Simulation summary

Calculations on KBr (potassium bromide) (F-43m) with DFT (PBEsol) yield a ΔE relative to the B1 phase of 116.1 meV/atom.
Calculations on SrPbTi2O6 (strontium lead titanium oxide) (Fm-3m) with RPBE yield a volume per atom of 13 Å^3/atom.
Calculations on ordered Si0.5Ge0.125Sn0.375 (Cm) (ε_biax = -1.2% in the (001) plane) with DFT (r2SCAN) yield a density of states N(E) averaged over approximately EF ± 0.2 eV of 0.017 states/eV per atom, an energy difference ΔE with respect to the unstrained lattice of 2.853 meV/atom and a mean in-plane stress (negative in compression) of -1.508 GPa.
With SevenNet-0+D3(BJ) (machine-learned potential), we obtain for BiSbTe3 (R3m) a volume per atom of 32 Å^3/atom.
Experiment gives unstrained Te (P3121) a band gap of 0.33 eV. Calculations on trigonal Te (P3121) (+1.5% shear, axes [1-100] and [0001]) with hybrid DFT (HSE06) yield a calculated lowest direct band-gap energy E_dir of 0.298 eV.
Calculations on Al3PAs2 (Imm2) with DFT-LDA yield a heat of formation of -0.5 eV/atom.
With DFT (r2SCAN), we obtain for an ultrathin sheet of Hg2MoO4 (mercury molybdenum oxide) an electron affinity of 4.6 eV.
Calculations on NaPb intermetallic (R-3m) with RPBE yield a density of states N(E) averaged over approximately EF ± 0.2 eV of 0.650 states/eV per atom and a mean magnitude of the group velocity on the Fermi surface of 7.352 10⁵ m/s.
With rigid-ion Morse (force field), we obtain for rhombohedral BaTiO3 (R3m) (-0.5% uniaxial strain along [0001]) (remark: doubtful) an energy difference ΔE with respect to the unstrained lattice of 0.309 meV/atom and a uniaxial stress (+ tensile, − compressive) of -1.557 GPa.
Calculations on Co3Ni2Cu3Al8 intermetallic (Pmm2) (at 10 gigapascals) with DFT (PBEsol) yield a lattice parameter a of 2.818 Å, a length of lattice vector b of 5.667 Å, a unit-cell edge length c of 11.35 Å, a volumetric mass density of 6.417 g/cm3, an average nearest-neighbor distance of 2.426 Å and a d_min(Ni–first shell) of 2.415 Å.
Calculations on ZrMo5N6 (zirconium molybdenum nitride) (C2/m) (ε_biax = +1% in the (010) plane) with PET-OMAD-S (machine-learned potential) yield an energy difference ΔE with respect to the unstrained lattice of 3.894 meV/atom and a mean in-plane stress (negative in compression) of 6.019 GPa.
Experiment gives AlN (P63mc) a formation enthalpy of -318 kJ/mol (298.15 K). With rSCAN, we obtain for AlN (aluminum nitride) (P-6m2) a heat of formation of -0.7 eV/atom.
With DFT (PBE), we obtain for an ultrathin sheet of Ba3SnO4 (barium tin oxide) (uniaxial ε = +2% along the shortest lattice translation) an energy difference ΔE with respect to the unstrained lattice of 1.340 meV/atom and a uniaxial membrane stress (negative in compression) of 0.485 N/m.
Calculations on an ultrathin sheet of MnNi2Cl6 (manganese nickel chloride) with PBEsol+U yield a maximum spin magnetic moment on a single atom of 4.575 Bohr magnetons.
With DFT (r2SCAN), we obtain for ordered Cd0.5Hg0.25Zn0.25Te (Cm) (remark: doubtful: it includes the strain energy of another functional's geometry) a heat of formation of -0.4 eV/atom.
With DFT (r2SCAN), we obtain for Al2NP (P3m1) a wavenumber of the lowest-lying optical phonon at the Brillouin zone centre (negative if imaginary) of 158.7 1/cm.